Computed values

Formula; Symmetry; Case; Method; Mean atomic volume [Å^3/atom]; experiment
MgZnF4; P-421m; +2% biaxial strain in the (001) plane; PBE; 12.1; -
hexagonal close-packed Li; -; -; MACE-MPA-0 (machine-learned potential); 20.0; volume 21.34 Å³/atom (78 K, diffraction)